Computed values

Crystal & Space group & Theory & Result & experiment \\
\hline
Cs$_{2}$AgSbBr$_{6}$ & P4/mmm & PBEsol & mean atomic volume 34.5 Å3/atom & - \\
alpha-LiGaO2 & R-3m & HSE06@PBE & calculated band gap E$_{g}$ 5.74 eV & LiGaO2 (Pna21): band gap = 5.6 eV (powder, optical band gap) \\